ZrSn<sub>3</sub>S<sub>5</sub>Se<sub>3</sub> (R3m, #160) | DFT-PBEsol (remark: doubtful: the gap is so narrow that the bands may be crossed or inverted) | calculated lowest direct bandgap: 0.140 eV
WGe (P2<sub>1</sub>3, #198) | LDA+SOC | electronic density of states near the Fermi level (within about 0.2 eV): 0.613 states/eV per atom
hcp Al (P63/mmc), +0.8% uniaxial strain along [0001] | HISS | calculated VBM–CBM gap: 0.00 eV; vs measured: unstrained Al (Fm-3m): band gap = 0 eV (a metal, no gap)
Sn<sub>4</sub>Ge<sub>7</sub>Si (P3m1, #156) | MACE-MPA-0 (machine-learned potential) | atomic volume: 26.8 Å^3/atom
B<sub>4</sub>N<sub>2</sub>PAs (P3m1, #156), +1.5% [11-20]/[0001] shear strain | DFT-HSE06 (remark: without LO-TO splitting) | highest-frequency Γ mode without LO–TO splitting: 1064 1/cm
MgZr3Au2NiAl2 (Amm2) | DFT (LDA) | atomic volume: 17.4 Å^3/atom
Zr2Mo2CN3 (Cmmm), on the lattice of Zr2Nb2CN3 | DFT-HSE06 | calculated VBM–CBM gap: 0.00 eV
AgInTe2 (R3m) | DFT-PBEsol | calculated VBM–CBM gap: 0.00 eV; vs measured: AgInTe2 (I-42d): band gap = 0.96 eV
ZrTiSb<sub>2</sub>O (C2/m, #12) | DFT-PBEsol | atomic volume: 20.7 Å^3/atom
SrPdCu<sub>2</sub> (R-3m, #166), constrained to the SrAgCu<sub>2</sub> lattice | DFT-PBEsol (remark: doubtful) | electronic density of states near the Fermi level (within about 0.2 eV): 0.382 states/eV per atom
HfMo<sub>2</sub>Se<sub>2</sub>Te<sub>4</sub> (P-6m2, #187) | optB88-vdW (remark: doubtful: it includes the strain energy of another functional's geometry) | formation energy from the elements: -0.53 eV per atom
antifluorite dipotassium telluride, under uniaxial strain of +4.5% in the [001] direction | SCAN | calculated lowest direct bandgap: 2.556 eV
KAlSbH (R3m, #160) | DFT-PBEsol | elastic stiffness coefficient c<sub>13</sub>: 9.64 GPa | elastic stiffness coefficient c<sub>33</sub>: 42.06 GPa | elastic stiffness coefficient c<sub>44</sub>: 10.58 GPa | isotropic Poisson ratio (VRH): 0.257 | polycrystalline longitudinal elastic wave velocity v<sub>l</sub>: 3.998 km s⁻¹ | polycrystalline transverse sound velocity: 2.287 km s⁻¹
MoRu<sub>7</sub> (P-6m2, #187) | DFT-r2SCAN | electronic density of states near the Fermi level (within about 0.2 eV): 0.845 states/eV per atom
Sc<sub>3</sub>TiIr<sub>4</sub> (P4/mmm, #123) | DFT-PBEsol | electronic density of states near the Fermi level (within about 0.2 eV): 0.443 states/eV per atom | G<sub>H</sub>: 74.66 GPa | Young's modulus E in the Hill approximation: 197.9 GPa | elastic stiffness coefficient c<sub>11</sub>: 303.3 GPa | elastic stiffness coefficient c<sub>12</sub>: 107.5 GPa | elastic stiffness coefficient c<sub>13</sub>: 159.5 GPa
CsYRuH<sub>6</sub> (F-43m, #216) | DFT-r2SCAN (remark: doubtful) | hole eff. mass (directional harmonic avg.): 3.619 m0
4H-ZnS (P63mc) | DFT (LDA) | atomic volume: 19.0 Å^3/atom; vs measured: volume = 19.81 Å³/atom (4-layer polytype, diffraction)
TiCoAl<sub>2</sub> (P4/mmm, #123) | DFT-r2SCAN | net magnetic moment μ: 0.43 μ_B/atom
caesium auride (CsAu) (Fm-3m, #225) | CHGNet 0.3.0 (machine-learned potential) | atomic volume: 48.7 Å^3/atom; vs measured: CsAu (Pm-3m): volume = 38.71 Å³/atom (diffraction)
Ti<sub>2</sub>CrMn<sub>2</sub>Fe (C2/m, #12) | r2SCAN+rVV10 (remark: doubtful) | net magnetic moment μ: 0.57 μ_B/atom
Cr<sub>2</sub>InGaO<sub>8</sub> (Imm2, #44), constrained to the Mo<sub>2</sub>InGaO<sub>8</sub> lattice | DFT-r2SCAN | nearest-neighbor distance averaged over all atoms: 1.910 Å | mean Cr-site bond distance (CN = 6): 1.936 Å
tetragonal SrTiO3 (I4/mcm) | DFT-HSE06 | formation energy from the elements: -3.28 eV per atom; vs measured: SrTiO3 (cubic, Pm-3m): formation enthalpy = -1684 kJ/mol
CsAcTeSe (R3m, #160) | DFT-PBEsol (remark: without LO-TO splitting) | highest-frequency Γ mode without LO–TO splitting: 130 1/cm
CuGe2P3 (Cm) | DFT-HSE06 | atomic volume: 19.2 Å^3/atom
Cu2ZnGeTe4 (I-4), +1% biaxial strain in the (110) plane | HISS | calculated lowest direct bandgap: 1.207 eV | strain-induced change in total energy: 1.824 meV per atom | direction-averaged in-plane stress σ<sub>ip</sub> (positive for tension): 1.067 GPa
Zr<sub>2</sub>CoSi<sub>2</sub> (C2/m, #12), under uniaxial strain of -2% in the [100] direction | DFT-PBEsol | atomic volume: 15.5 Å^3/atom
CdHg5S2Se4 (P1), -0.5% biaxial strain in the (001) plane | r2SCAN+D3(BJ) | atomic volume: 27.6 Å^3/atom
Y<sub>4</sub>PSbBi<sub>2</sub> (P2/m, #10) | WC | calculated VBM–CBM gap: 0.00 eV
VAg3 (Pm-3m), on the lattice of VPd3 | DFT-HSE06 | net magnetic moment μ: 0.95 μ_B/atom
TaPt<sub>2</sub> (Immm, #71), P = 3 GPa | DFT-PBEsol (remark: without LO-TO splitting) | highest-frequency Γ mode without LO–TO splitting: 177 1/cm
Mg<sub>2</sub>SeTe (P3m1, #156) | DFT-PBEsol | atomic volume: 29.6 Å^3/atom
Mg2Y3Sc (P4/mmm), -3% uniaxial strain along [100] | DFT-PBEsol | atomic volume: 26.8 Å^3/atom